Relaxed structures from a DFT study of interstitial F in ZrSiO4 (I41/amd)

They can include metastable forms and reference structures, such as a clean host or a free molecule. Learned potentials proposed many of the starting structures, and made any amorphous part.

A periodic cell (FO168Si42Zr42, atomic moments summing to 0.9 μB), relaxed in r2SCAN with forces of up to 0.16 eV/Å left:
253
Lattice="-13.2452 0 5.988 -6.6226 -13.2452 0 3.3113 3.3113 14.9701" pbc="T T T"
O -4.528 -8.279 0.328
Si -3.316 -4.968 0.744
O -6.624 -12.806 1.171
O -6.621 -10.367 1.174
O -9.932 -12.807 1.821
O -3.316 -6.185 1.82
O -3.316 -3.746 1.814
Si -6.624 -11.587 2.245
Si -6.635 -4.966 2.241
Zr -3.318 -1.648 2.24
O -7.842 -8.278 2.669
O -5.402 -8.27 2.672
O -5.408 -1.652 2.666
O -1.224 -1.647 2.665
O -12.028 -11.577 3.314
O -7.843 -11.588 3.317
O -7.853 -4.967 3.315
O -5.416 -4.966 3.313
Zr -9.936 -11.585 3.74
Si -6.623 -8.277 3.742
Zr -9.941 -4.971 3.741
Zr -3.335 -4.957 3.729
Si -6.625 -1.653 3.741
O -3.337 -2.859 4.146
O -9.935 -9.497 4.169
O -9.939 -7.059 4.169
O -3.3 -7.053 4.184
O -9.936 -2.88 4.17
O -3.31 -0.427 4.167
O -13.241 -9.496 4.823
O -6.623 -9.498 4.813
O -13.24 -7.058 4.82
O -6.629 -7.059 4.814
O -6.628 -2.873 4.813
O -6.622 -0.434 4.815
O -0.002 -0.435 4.818
Zr -13.245 -11.585 5.239
Zr -6.625 -11.589 5.24
Si -9.937 -8.279 5.242
Zr -13.25 -4.966 5.233
Zr -6.636 -4.967 5.237
Si -9.935 -1.66 5.243
Si -3.314 -1.652 5.233
O -2.149 -4.855 5.596
O -17.776 -11.589 5.665
O -15.335 -11.59 5.665
O -11.155 -11.588 5.662
O -8.715 -11.588 5.662
O -11.16 -4.969 5.664
O -8.722 -4.971 5.663
O -4.558 -4.964 5.659
O -15.334 -8.279 6.323
O -11.155 -8.278 6.319
O -8.716 -8.278 6.312
O -4.534 -8.281 6.312
O -11.155 -1.659 6.314
O -8.715 -1.66 6.314
O -4.53 -1.655 6.31
O -2.09 -1.667 6.303
Si -16.555 -11.587 6.737
Si -9.935 -11.589 6.734
Zr -13.245 -8.276 6.744
Zr -6.624 -8.281 6.736
Si -9.941 -4.969 6.736
Si -3.33 -4.944 6.718
Zr -6.623 -1.653 6.736
Zr -13.247 -1.648 6.731
O -13.247 -10.363 7.169
O -6.625 -10.378 7.158
O -13.25 -6.183 7.155
O -6.627 -6.189 7.155
O -13.251 -3.741 7.154
O -6.626 -3.746 7.157
O -6.622 0.442 7.162
O -0.001 0.42 7.16
O -16.553 -10.367 7.809
O -9.938 -10.371 7.806
O -9.939 -6.188 7.81
O -3.295 -6.183 7.776
O -9.939 -3.748 7.806
O -3.317 -3.745 7.81
O -9.933 0.439 7.809
O -3.31 0.434 7.804
Si -13.246 -11.586 8.236
Zr -16.554 -8.275 8.24
Zr -9.929 -8.279 8.237
Zr -3.314 -8.289 8.231
Si -13.248 -4.961 8.222
Si -6.617 -4.969 8.227
Zr -9.931 -1.652 8.232
Zr -3.311 -1.657 8.232
Si -0.001 1.645 8.228
O -1.216 -1.685 8.648
O -12.024 -8.26 8.674
O -7.84 -8.278 8.656
O -5.402 -8.279 8.654
O -14.458 -8.247 8.685
O -7.839 -1.65 8.654
O -5.401 -1.653 8.655
O -12.027 -1.646 8.655
O -18.649 -11.59 9.305
O -14.465 -11.583 9.31
O -12.026 -11.585 9.308
O -14.467 -4.964 9.297
O -12.032 -4.962 9.296
O -7.835 -4.969 9.299
O -5.394 -4.972 9.295
O 1.218 1.649 9.302
O -1.222 1.651 9.299
Zr -16.559 -11.589 9.729
Si -6.62 -8.28 9.729
Zr -9.925 -4.962 9.73
Zr -3.301 -4.964 9.733
Si -6.62 -1.653 9.727
Si -0.002 -1.663 9.73
Si -13.249 -1.641 9.722
Zr -3.309 1.653 9.728
Si -13.235 -8.254 9.755
O -16.57 -9.496 10.146
O -9.922 -9.504 10.145
O -3.302 -7.059 10.143
O -9.922 -2.861 10.136
O -9.932 -7.064 10.165
O -3.314 -2.875 10.156
O -9.934 -0.43 10.156
O -3.309 -0.438 10.151
O -13.242 -9.482 10.819
O -6.618 -9.502 10.798
O -6.619 -7.06 10.8
O -13.252 -2.867 10.789
O -6.615 -2.873 10.798
O -6.623 -0.433 10.8
O -0.005 -0.434 10.791
O -13.213 -7.042 10.855
Si -16.559 -8.286 11.229
Si -9.927 -8.294 11.228
Si -3.309 -8.275 11.223
Zr -6.611 -4.967 11.22
Zr -13.27 -4.928 11.185
Si -9.933 -1.654 11.223
Si -3.313 -1.655 11.227
Zr -6.624 1.656 11.225
Zr -0.002 1.653 11.221
O -17.779 -11.589 11.65
O -4.526 -4.968 11.65
O -11.108 -4.917 11.589
O -8.69 -4.94 11.637
O -2.093 1.655 11.648
O -15.34 -11.587 11.651
O -2.09 -4.97 11.658
O -4.531 1.659 11.653
O 2.09 1.655 11.65
O -15.342 -8.349 12.301
O -11.14 -8.344 12.306
O -8.703 -8.296 12.295
O -4.529 -8.271 12.295
O -11.156 -1.659 12.292
O -8.716 -1.662 12.298
O -4.534 -1.654 12.298
O -2.096 -1.653 12.301
Zr -13.247 -8.311 12.748
Zr -6.618 -8.277 12.721
Si -9.913 -4.958 12.706
Si -3.31 -4.967 12.726
Zr -13.243 -1.682 12.729
Zr -6.622 -1.66 12.721
Zr -0.005 -1.656 12.721
Si -9.938 1.65 12.723
Si -3.31 1.653 12.724
O -13.256 -10.377 13.139
O -6.621 -10.371 13.144
O -14.043 -6.154 13.13
O -6.619 -6.186 13.149
O -13.188 -3.82 13.116
O -6.617 -3.746 13.147
O -6.625 0.435 13.145
O -0.002 0.436 13.146
F -12.123 -6.219 13.366
O -16.569 -10.38 13.802
O -9.918 -10.378 13.803
O -9.793 -6.18 13.783
O -3.312 -6.185 13.8
O -9.956 -3.752 13.796
O -3.312 -3.747 13.798
O -9.936 0.428 13.793
O -3.313 0.433 13.796
Zr -9.922 -8.282 14.219
Zr -3.31 -8.274 14.219
Si -13.254 -5.029 14.214
Si -6.621 -4.965 14.221
Zr -9.936 -1.661 14.219
Zr -3.316 -1.657 14.218
Si -6.627 1.651 14.221
Si -0.001 1.656 14.217
O -7.837 -8.288 14.645
O -5.4 -8.278 14.645
O -12.028 -1.671 14.642
O -7.846 -1.661 14.643
O -5.407 -1.656 14.644
O -1.225 -1.656 14.644
O -12.029 -8.368 14.664
O -14.462 -8.329 14.659
O -5.4 -4.968 15.293
O -14.455 -4.929 15.33
O -7.834 -4.949 15.302
O -7.846 1.653 15.292
O -5.407 1.657 15.291
O -1.22 1.654 15.292
O 1.218 1.656 15.29
O -12.061 -4.926 15.355
Si -13.246 -8.317 15.737
Si -6.619 -8.278 15.717
Zr -9.938 -4.966 15.716
Zr -3.31 -4.966 15.717
Si -6.626 -1.659 15.716
Zr -9.938 1.653 15.718
Zr -3.314 1.657 15.717
O -16.562 -9.501 16.145
O -9.923 -9.499 16.145
O -9.954 -7.059 16.132
O -9.932 -2.876 16.143
O -3.318 -2.875 16.141
O -9.939 -0.439 16.141
O -3.318 -0.435 16.14
O -13.255 -9.519 16.821
O -13.242 -7.074 16.782
O -6.622 -7.057 16.787
O -13.25 -2.862 16.812
O -6.622 -2.875 16.792
O -6.629 -0.44 16.789
Si -9.937 -8.274 17.212
Zr -13.242 -4.962 17.215
Zr -6.624 -4.966 17.212
Si -9.937 -1.656 17.215
Zr -6.626 1.644 17.221
O -8.714 -4.971 17.64
O -8.717 1.652 17.64
O -4.534 1.655 17.64
O -11.149 -4.969 17.651
O -15.337 -8.275 18.287
O -11.154 -8.28 18.288
O -11.156 -1.655 18.288
O -8.717 -1.656 18.287
Zr -13.247 -8.279 18.717
Si -9.929 -4.968 18.718
Si -9.937 1.657 18.712
O -13.239 -6.189 19.141
O -13.24 -3.748 19.146
O -6.624 2.871 19.145
O -9.937 0.438 19.784
O -9.935 2.877 19.783
Si -13.241 -4.97 20.214
O -12.028 -1.654 20.633

A periodic cell (FO168Si42Zr42, charge +2, atomic moments summing to 0.9 μB), relaxed in r2SCAN with forces of up to 0.26 eV/Å left:
253
Lattice="-13.2452 0 5.988 -6.6226 -13.2452 0 3.3113 3.3113 14.9701" pbc="T T T"
O -4.546 -8.262 0.321
Si -3.306 -4.962 0.749
O -6.623 -10.387 1.133
F -6.649 -12.866 1.581
O -9.874 -12.806 1.822
O -3.318 -6.182 1.819
O -3.292 -3.739 1.821
Si -6.621 -4.919 2.259
Zr -3.33 -1.653 2.264
Si -6.63 -11.423 2.353
O -7.834 -8.27 2.67
O -5.412 -8.27 2.668
O -1.213 -1.732 2.714
O -5.403 -1.641 2.671
O -12.03 -11.596 3.318
O -7.843 -4.941 3.324
O -5.401 -4.937 3.323
O -7.862 -11.47 3.363
O -5.395 -11.486 3.356
Zr -9.925 -4.967 3.74
Zr -3.317 -4.962 3.747
Si -6.624 -1.652 3.744
Zr -9.96 -11.574 3.755
Si -6.623 -8.258 3.757
O -9.942 -9.489 4.166
O -9.941 -7.053 4.165
O -3.318 -7.054 4.163
O -9.948 -2.875 4.174
O -3.321 -2.866 4.17
O -3.301 -0.429 4.164
O -13.255 -9.527 4.81
O -6.621 -9.473 4.834
O -13.246 -7.095 4.8
O -6.624 -7.036 4.818
O -6.63 -2.868 4.816
O -6.633 -0.434 4.814
O -0.005 -0.413 4.811
Zr -13.262 -11.608 5.246
Si -9.939 -8.271 5.242
Zr -13.248 -5.074 5.228
Zr -6.628 -4.956 5.247
Si -9.977 -1.653 5.243
Si -3.315 -1.647 5.245
Zr -6.633 -11.565 5.288
O -17.851 -11.59 5.674
O -15.388 -11.608 5.652
O -11.17 -11.587 5.665
O -8.731 -11.584 5.672
O -11.171 -4.974 5.664
O -8.726 -4.961 5.662
O -4.536 -4.953 5.661
O -2.094 -4.953 5.66
O -15.344 -8.288 6.313
O -11.161 -8.282 6.31
O -8.718 -8.268 6.314
O -4.53 -8.273 6.312
O -11.21 -1.661 6.321
O -8.753 -1.632 6.311
O -4.539 -1.644 6.31
O -2.094 -1.645 6.315
Si -16.602 -11.59 6.733
Si -9.952 -11.582 6.74
Zr -13.247 -8.334 6.738
Zr -6.626 -8.262 6.743
Si -9.944 -4.966 6.735
Si -3.314 -4.953 6.729
Zr -6.629 -1.661 6.73
Zr -13.248 -1.899 6.905
O -13.263 -10.398 7.157
O -6.637 -10.364 7.162
O -13.248 -6.262 7.161
O -6.625 -6.18 7.162
O -13.245 -3.871 7.175
O -6.635 -3.743 7.16
O -6.643 0.421 7.157
O -0.007 0.444 7.166
O -16.579 -10.366 7.798
O -9.946 -10.362 7.811
O -9.94 -6.182 7.81
O -3.31 -6.175 7.794
O -9.958 -3.74 7.803
O -3.313 -3.737 7.808
O -9.999 0.437 7.808
O -3.324 0.445 7.809
Si -13.255 -11.611 8.235
Si -6.633 -11.582 8.237
Zr -16.548 -8.271 8.234
Zr -9.934 -8.273 8.235
Zr -3.307 -8.26 8.212
Si -6.627 -4.962 8.234
Zr -9.916 -1.656 8.247
Zr -3.318 -1.639 8.232
Si -13.246 -5.086 8.268
O -14.466 -8.299 8.66
O -12.027 -8.302 8.658
O -7.838 -8.282 8.66
O -5.395 -8.285 8.658
O -12.035 -1.724 8.698
O -7.847 -1.656 8.653
O -5.411 -1.654 8.651
O -1.22 -1.654 8.658
O -14.476 -11.602 9.299
O -12.035 -11.598 9.302
O -14.469 -5.013 9.317
O -12.025 -5.012 9.319
O -7.846 -4.96 9.305
O -5.406 -4.961 9.302
O -1.225 1.665 9.311
O 1.218 1.673 9.292
Zr -16.542 -11.577 9.735
Zr -9.946 -11.576 9.722
Si -13.244 -8.295 9.732
Si -6.616 -8.277 9.729
Zr -9.929 -4.968 9.733
Zr -3.312 -4.938 9.706
Si -6.624 -1.654 9.728
Si -0.001 -1.656 9.73
Si -13.246 -1.671 9.791
O -3.323 -7.044 10.105
O -3.311 -2.848 10.15
O -3.309 -0.411 10.145
O -16.554 -9.491 10.151
O -9.928 -9.492 10.156
O -9.928 -7.055 10.154
O -9.928 -2.872 10.156
O -9.947 -0.433 10.15
O -13.245 -9.509 10.805
O -6.596 -9.494 10.813
O -13.243 -7.073 10.805
O -6.626 -7.056 10.801
O -13.244 -2.886 10.848
O -6.627 -2.871 10.801
O -6.631 -0.433 10.796
O -0.009 -0.434 10.8
Si -16.556 -8.271 11.225
Si -9.931 -8.272 11.227
Si -3.305 -8.24 11.187
Zr -13.244 -4.986 11.25
Zr -6.626 -4.958 11.222
Si -9.936 -1.652 11.228
Si -3.311 -1.624 11.22
Zr -0.025 1.649 11.214
Zr -6.613 1.653 11.225
O -15.331 -11.581 11.643
O -4.53 -4.897 11.636
O -2.088 -4.899 11.639
O -4.521 1.674 11.646
O -17.777 -11.585 11.655
O -11.149 -4.968 11.653
O -8.708 -4.969 11.651
O -2.08 1.682 11.657
O -15.337 -8.274 12.298
O -11.144 -8.27 12.304
O -8.705 -8.275 12.298
O -4.517 -8.166 12.282
O -11.157 -1.65 12.3
O -8.715 -1.65 12.298
O -4.529 -1.615 12.292
O -2.089 -1.617 12.292
Si -16.55 -11.582 12.71
Zr -13.238 -8.285 12.72
Zr -6.635 -8.268 12.714
Si -9.928 -4.969 12.721
Si -3.31 -4.801 12.685
Zr -13.25 -1.662 12.748
Zr -6.618 -1.652 12.719
Zr -0.01 -1.655 12.722
Si -3.306 1.689 12.717
O -13.224 -10.368 13.137
O -13.242 -6.191 13.15
O -6.618 -3.743 13.146
O -6.607 0.438 13.139
O -6.522 -10.368 13.152
O -6.594 -6.185 13.153
O -13.245 -3.753 13.162
O 0.018 0.439 13.157
O -16.551 -10.367 13.791
O -9.917 -10.344 13.795
O -9.921 -6.188 13.794
O -3.318 -6.002 13.791
O -9.929 -3.752 13.794
O -3.306 -3.632 13.794
O -9.925 0.441 13.782
O -3.299 0.477 13.796
Zr -3.309 -7.946 14.094
Zr -9.927 -8.267 14.224
Si -13.242 -4.975 14.227
Si -6.611 -4.959 14.221
Zr -9.93 -1.674 14.208
Zr -3.309 -1.581 14.219
Si -6.6 1.66 14.206
Si 0.042 1.657 14.228
O -14.464 -8.281 14.643
O -12.018 -8.29 14.647
O -7.8 -8.29 14.637
O -12.028 -1.657 14.643
O -7.837 -1.656 14.642
O -5.395 -1.646 14.642
O -1.213 -1.633 14.645
O -5.337 -8.262 14.659
O -14.462 -4.975 15.297
O -12.02 -4.974 15.295
O -7.83 -4.97 15.293
O -5.386 -4.947 15.294
O 1.265 1.637 15.317
O -7.823 1.668 15.267
O -5.385 1.665 15.288
O -1.184 1.683 15.295
Zr -9.923 1.63 15.637
Si -13.243 -8.28 15.712
Si -6.586 -8.274 15.717
Zr -9.928 -4.981 15.709
Zr -3.311 -4.849 15.747
Si -6.615 -1.657 15.712
Zr -3.293 1.684 15.708
O -9.924 -9.494 16.142
O -9.927 -7.063 16.14
O -9.93 -2.908 16.139
O -9.946 -0.477 16.099
O -3.305 -0.396 16.15
O -16.537 -9.524 16.19
O -3.31 -2.828 16.157
O -13.272 -9.497 16.797
O -13.225 -7.06 16.785
O -6.611 -7.052 16.785
O -13.236 -2.872 16.794
O -6.62 -2.873 16.791
O -6.595 -0.44 16.786
Si -9.933 -8.277 17.215
Zr -13.238 -4.964 17.209
Zr -6.63 -4.962 17.216
Si -9.936 -1.685 17.192
Zr -6.585 1.642 17.19
O -8.682 1.396 17.534
O -11.156 -4.991 17.636
O -8.713 -4.991 17.635
O -11.164 1.457 17.569
O -4.53 1.672 17.643
O -11.159 -8.29 18.284
O -15.336 -8.104 18.258
O -11.144 -1.649 18.284
O -8.724 -1.645 18.28
Si -9.912 1.303 18.532
Zr -13.234 -8.269 18.696
Si -9.936 -5.007 18.699
O -13.266 -6.185 19.141
O -13.238 -3.742 19.138
O -9.809 2.924 19.093
O -6.724 2.874 19.13
O -9.935 0.435 19.853
Si -13.251 -4.961 20.21
O -9.982 3.09 20.408
O -12.013 -1.662 20.637

A periodic cell (FO64Si16Zr16, charge -1), relaxed in r2SCAN with forces of up to 0.18 eV/Å left:
97
Lattice="6.6226 -6.6226 5.988 6.6226 6.6226 5.988 -6.6226 -6.6226 5.988" pbc="T T T"
O -1.212 -1.662 2.673
O 1.228 -1.645 2.667
Si 0.008 -1.656 3.744
Zr 3.317 1.652 3.73
O 3.274 -2.876 4.192
O 3.328 -0.436 4.183
O 0.03 -2.875 4.815
O -0.007 -0.441 4.825
Zr -0.034 -4.989 5.227
Si 3.3 -1.651 5.266
O -4.541 -5.074 5.65
O 4.556 1.737 5.602
O 2.079 -4.967 5.681
O 4.52 -4.966 5.673
O -2.108 -4.937 5.663
O 2.12 1.622 5.68
O 4.515 -1.686 6.329
O 2.079 -1.596 6.339
Si -3.322 -4.991 6.726
Si 3.38 1.666 6.712
Zr 6.639 4.967 6.718
Si 3.303 -4.958 6.753
Zr -0.017 -1.703 6.754
Zr 6.591 -1.667 6.758
O -0.076 -3.814 7.096
O -0.005 -6.228 7.169
O 6.609 -6.205 7.158
O 6.655 -3.777 7.16
O 6.61 0.44 7.164
O 6.647 2.879 7.172
O 3.613 0.439 7.726
O -3.28 -6.204 7.811
O 3.307 -6.192 7.814
O -3.358 -3.765 7.795
O 3.316 -3.745 7.828
O 3.305 2.859 7.803
Si -0.005 -4.987 8.216
Si 6.624 -4.99 8.237
Si 6.613 1.658 8.241
Zr -3.3 -8.296 8.254
Zr 3.319 -8.307 8.252
Zr 3.258 -1.597 8.294
O 1.112 -2.096 8.591
O 5.415 -1.743 8.631
O -1.218 -8.3 8.698
O 1.217 -8.29 8.678
O 7.838 -1.65 8.662
O -1.26 -1.646 8.661
F 1.916 -0.092 9.194
O -1.219 -4.965 9.288
O 1.216 -4.986 9.291
O 5.405 -4.981 9.31
O 7.845 -5 9.312
O 7.837 1.629 9.311
O 5.408 1.701 9.324
Zr 3.313 -4.966 9.727
Si -0.013 -1.72 9.71
Si 6.609 -1.679 9.729
Zr 3.265 1.542 9.711
Zr 9.915 1.644 9.748
Si 0.002 -8.287 9.758
O 9.92 -2.876 10.146
O 3.315 -9.529 10.152
O 3.306 -7.077 10.157
O 3.279 -2.868 10.177
O 9.92 -0.438 10.172
O 3.839 -0.468 10.275
O 0.003 -7.049 10.808
O -0.034 -2.891 10.839
O 6.634 -2.902 10.796
O -0.03 -0.47 10.771
O 6.638 -0.466 10.812
O -0.061 -9.47 10.867
Zr -0.013 -11.581 11.218
Si 3.301 -8.311 11.22
Zr 0.014 -4.973 11.226
Zr 6.635 -4.987 11.245
Si 9.938 -1.665 11.233
Si 3.422 -1.667 11.264
O 2.098 -4.971 11.649
O 4.534 -4.985 11.664
O 2.078 -8.297 12.294
O 4.518 -8.294 12.299
O 8.724 -1.684 12.312
O 11.156 -1.67 12.306
O 2.135 -1.59 12.267
O 4.565 -1.8 12.403
Si 3.309 -4.979 12.731
Zr 6.641 -1.677 12.739
O 6.58 -3.762 13.111
O 6.677 -6.193 13.21
O 3.294 -6.202 13.796
O 3.28 -3.767 13.816
Zr 3.29 -8.286 14.213
Si 6.617 -4.927 14.242
O 5.373 -4.995 15.291
O 7.764 -4.584 15.333

A periodic cell (FO64Si16Zr16, charge +1), relaxed in r2SCAN with forces of up to 0.34 eV/Å left:
97
Lattice="6.6226 -6.6226 5.988 6.6226 6.6226 5.988 -6.6226 -6.6226 5.988" pbc="T T T"
O -1.185 -1.567 2.654
O 1.233 -1.623 2.663
Si 0.019 -1.606 3.751
Zr 3.366 1.69 3.763
O 3.345 -2.851 4.173
O 3.329 -0.407 4.177
O 0.003 -2.835 4.811
O 0.038 -0.388 4.822
Si 3.334 -1.631 5.247
Zr 0.028 -4.923 5.251
O 4.587 -5.004 5.677
O -4.531 -4.94 5.698
O -2.075 -4.947 5.667
O 2.13 -4.933 5.677
O 2.126 1.691 5.668
O 4.566 1.659 5.699
O 2.112 -1.643 6.316
O 4.56 -1.635 6.313
O 4.471 4.259 6.533
Si 3.35 -4.969 6.749
Zr 6.641 -1.614 6.743
Zr 6.678 4.864 6.749
Si -3.286 -4.936 6.75
Zr 0.029 -1.62 6.754
Si 3.328 1.653 6.759
O 6.633 -3.753 7.119
O 0.031 -6.145 7.167
O 0.003 -3.706 7.167
O 6.654 0.443 7.173
O 6.724 2.858 7.168
F 6.674 -6.151 7.295
O -3.298 -6.159 7.821
O 3.335 -6.173 7.846
O -3.265 -3.719 7.824
O 3.365 -3.737 7.809
O 3.329 0.426 7.821
O 3.259 2.838 7.878
Zr -3.278 -8.249 8.247
Si 0.023 -4.924 8.237
Zr 3.333 -1.652 8.239
Zr 3.297 -8.295 8.307
Si 6.656 -4.802 8.314
Si 6.656 1.649 8.254
O 7.848 -1.672 8.639
O -1.2 -8.222 8.655
O 1.231 -8.246 8.666
O 1.248 -1.651 8.66
O 5.423 -1.64 8.666
O -1.188 -1.543 8.708
O -1.188 -4.939 9.322
O 1.239 -4.915 9.313
O 5.429 -4.924 9.32
O 7.893 -4.907 9.312
O 5.422 1.683 9.302
O 7.863 1.686 9.329
Si 0.009 -8.222 9.728
Zr 3.32 -4.947 9.737
Si 6.648 -1.623 9.734
Zr 3.339 1.652 9.748
Zr 9.943 1.682 9.723
Si 0.055 -1.573 9.757
O 9.987 -2.822 10.149
O 9.797 -0.398 10.088
O 3.338 -9.476 10.182
O 3.335 -7.037 10.184
O 3.335 -2.86 10.164
O 3.32 -0.42 10.171
O 0.009 -9.449 10.789
O 0.03 -7.017 10.811
O 0.003 -2.817 10.822
O 6.667 -2.841 10.809
O 0.215 -0.352 10.828
O 6.651 -0.399 10.802
Zr 0.038 -11.506 11.14
Zr 0.031 -4.948 11.225
Si 3.336 -1.642 11.238
Si 9.939 -1.588 11.198
Si 3.341 -8.254 11.257
Zr 6.652 -4.931 11.263
O 2.115 -4.937 11.649
O 4.56 -4.931 11.656
O 11.361 -0.968 11.987
O 2.109 -8.267 12.311
O 4.564 -8.243 12.323
O 2.118 -1.659 12.324
O 4.559 -1.622 12.305
O 8.776 -1.567 12.328
Si 3.337 -4.93 12.722
Zr 6.654 -1.605 12.717
O 6.644 -3.698 13.149
O 6.671 -6.144 13.154
O 3.331 -6.151 13.786
O 3.334 -3.716 13.802
Zr 3.333 -8.24 14.225
Si 6.651 -4.919 14.212
O 5.431 -4.936 15.286
O 7.863 -4.894 15.294

A periodic cell (FO64Si16Zr16, charge +2, atomic moments summing to 0.9 μB), relaxed in r2SCAN with forces of up to 0.41 eV/Å left:
97
Lattice="6.6226 -6.6226 5.988 6.6226 6.6226 5.988 -6.6226 -6.6226 5.988" pbc="T T T"
O -1.199 -1.673 2.629
O 1.237 -1.644 2.674
Si 0 -1.64 3.745
Zr 3.354 1.637 3.738
O 3.344 -2.862 4.179
O 3.334 -0.428 4.177
O 0.01 -2.852 4.82
O -0.003 -0.408 4.799
Zr 0.026 -4.936 5.253
Si 3.328 -1.644 5.255
O -4.53 -4.976 5.677
O -2.075 -4.958 5.659
O 2.137 -4.953 5.667
O 4.596 -4.927 5.709
O 2.117 1.668 5.686
O 4.559 1.732 5.666
O 2.105 -1.632 6.318
O 4.549 -1.637 6.325
Si -3.29 -4.96 6.735
Zr 0.025 -1.631 6.747
Si 3.341 1.696 6.747
Si 3.341 -4.932 6.754
Zr 6.629 -1.607 6.754
Zr 6.791 4.855 6.766
O 6.662 -3.745 7.129
O 0.026 -6.158 7.169
O 0.036 -3.716 7.171
O 6.632 0.451 7.168
O 6.678 2.864 7.166
F 6.79 -6.14 7.322
O -3.294 -6.177 7.817
O 3.319 -6.157 7.845
O -3.281 -3.737 7.793
O 3.321 -3.719 7.828
O 3.355 0.479 7.821
O 3.348 2.931 7.815
Si 0.03 -4.936 8.24
Zr 3.325 -1.622 8.236
Zr -3.265 -8.266 8.257
Si 6.671 -4.801 8.319
Si 6.655 1.65 8.255
Zr 3.263 -8.257 8.358
O 7.846 -1.621 8.647
O -1.2 -8.239 8.658
O 1.227 -8.235 8.688
O 5.415 -1.652 8.669
O -1.21 -1.635 8.721
O 1.239 -1.587 8.661
O 1.247 -4.961 9.317
O -1.188 -4.929 9.315
O 5.421 -4.928 9.296
O 7.883 -4.919 9.338
O 5.433 1.683 9.314
O 7.874 1.667 9.319
Si -0.001 -8.228 9.741
Si 6.637 -1.627 9.735
Zr 3.355 1.664 9.737
Zr 9.95 1.683 9.733
Zr 3.32 -4.92 9.758
Si 0.043 -1.61 9.752
O 9.775 -2.905 10.084
O 3.313 -9.473 10.183
O 3.339 -7.042 10.18
O 3.322 -2.847 10.166
O 3.341 -0.409 10.162
O 9.922 -0.437 10.157
O 0.011 -9.454 10.798
O 0 -7.025 10.819
O 0.116 -2.849 10.812
O 6.672 -2.848 10.809
O 6.661 -0.414 10.816
O 0.078 -0.404 10.868
Zr 0.044 -11.489 11.144
Si 9.745 -1.699 11.113
Zr 0.034 -4.962 11.225
Si 3.359 -1.626 11.228
Si 3.331 -8.255 11.262
Zr 6.654 -4.948 11.263
O 2.117 -4.953 11.667
O 4.557 -4.933 11.658
O 11.208 -2.029 12.009
O 2.099 -8.252 12.31
O 4.555 -8.259 12.321
O 2.155 -1.618 12.328
O 4.569 -1.637 12.304
O 8.774 -1.61 12.367
O 11.478 -0.702 12.382
Si 3.342 -4.948 12.737
Zr 6.619 -1.62 12.728
O 6.635 -6.159 13.152
O 6.649 -3.709 13.156
O 3.347 -6.166 13.811
O 3.332 -3.724 13.808
Zr 3.326 -8.268 14.188
Si 6.647 -4.936 14.213
O 5.436 -4.941 15.302
O 7.869 -4.919 15.286

A periodic cell (FO64Si16Zr16, charge +2, atomic moments summing to 0.9 μB), relaxed in r2SCAN with forces of up to 0.37 eV/Å left:
97
Lattice="6.6226 -6.6226 5.988 6.6226 6.6226 5.988 -6.6226 -6.6226 5.988" pbc="T T T"
O -1.292 -1.697 2.603
O 1.042 -1.722 2.804
O 1.944 -0.845 3.309
Zr 3.362 1.816 3.747
Si -0.332 -1.664 3.86
O 3.375 -2.749 4.085
F 3.774 -0.331 4.485
O -0.167 -0.411 4.822
O -0.123 -2.878 4.86
Zr 0.012 -4.973 5.246
Si 3.385 -1.722 5.316
O 2.121 -4.895 5.639
O 2.137 1.625 5.618
O -4.506 -5 5.695
O -2.069 -4.97 5.669
O 4.554 -4.921 5.655
O 4.564 1.808 5.669
O 2.09 -1.596 6.237
O 4.565 -1.781 6.386
Zr 6.565 4.982 6.619
Si 3.331 -4.935 6.729
Si 3.335 1.685 6.728
Si -3.275 -4.972 6.755
Zr -0.013 -1.632 6.766
Zr 6.65 -1.64 6.762
O 0.023 -6.171 7.158
O 6.652 -6.224 7.193
O 6.667 -3.752 7.152
O 0.033 -3.726 7.17
O 6.622 0.477 7.154
O 6.682 2.94 7.171
O 3.327 -6.171 7.781
O -3.3 -3.725 7.806
O 3.299 -3.728 7.816
O 3.366 0.445 7.777
O 3.272 2.897 7.804
O -3.184 -6.169 7.872
Zr -3.089 -8.337 8.08
Zr 3.262 -8.26 8.207
Si 6.646 -4.965 8.227
Si 0.025 -4.95 8.233
Si 6.642 1.697 8.228
Zr 3.332 -1.639 8.26
O -1.159 -8.245 8.631
O -1.217 -1.633 8.647
O 1.229 -1.618 8.626
O 7.858 -1.624 8.643
O 1.238 -8.247 8.656
O 5.415 -1.638 8.681
O 1.236 -4.975 9.311
O 7.879 -4.974 9.298
O -1.196 -4.929 9.312
O 5.427 -4.935 9.295
O 5.42 1.693 9.298
O 7.865 1.716 9.302
Si 0.041 -8.255 9.743
Zr 3.328 -4.954 9.713
Si 0.016 -1.627 9.698
Si 6.648 -1.636 9.725
Zr 3.33 1.676 9.73
Zr 9.957 1.673 9.722
O 3.337 -7.049 10.139
O 9.919 -2.807 10.119
O 3.301 -0.415 10.143
O 9.938 -0.38 10.132
O 3.317 -9.486 10.16
O 3.276 -2.858 10.154
O 0.022 -9.478 10.799
O -0.013 -7.043 10.812
O 6.681 -2.859 10.792
O 0.033 -2.843 10.776
O 0.005 -0.413 10.78
O 6.664 -0.418 10.797
Zr 0.034 -11.556 11.223
Si 3.302 -8.261 11.22
Zr 0.03 -4.951 11.224
Zr 6.632 -4.929 11.226
Si 3.297 -1.632 11.206
Si 9.932 -1.591 11.197
O 2.108 -4.964 11.639
O 4.55 -4.933 11.637
O 4.58 -1.65 12.221
O 11.154 -1.63 12.247
O 4.519 -8.258 12.303
O 2.089 -8.243 12.292
O 2.124 -1.612 12.349
O 8.728 -1.617 12.276
Si 3.33 -4.966 12.697
Zr 6.683 -1.631 12.691
O 6.65 -6.156 13.141
O 6.657 -3.716 13.14
O 3.331 -6.159 13.79
O 3.33 -3.734 13.763
Zr 3.311 -8.233 14.185
Si 6.649 -4.937 14.217
O 5.418 -4.922 15.279
O 7.86 -4.949 15.302
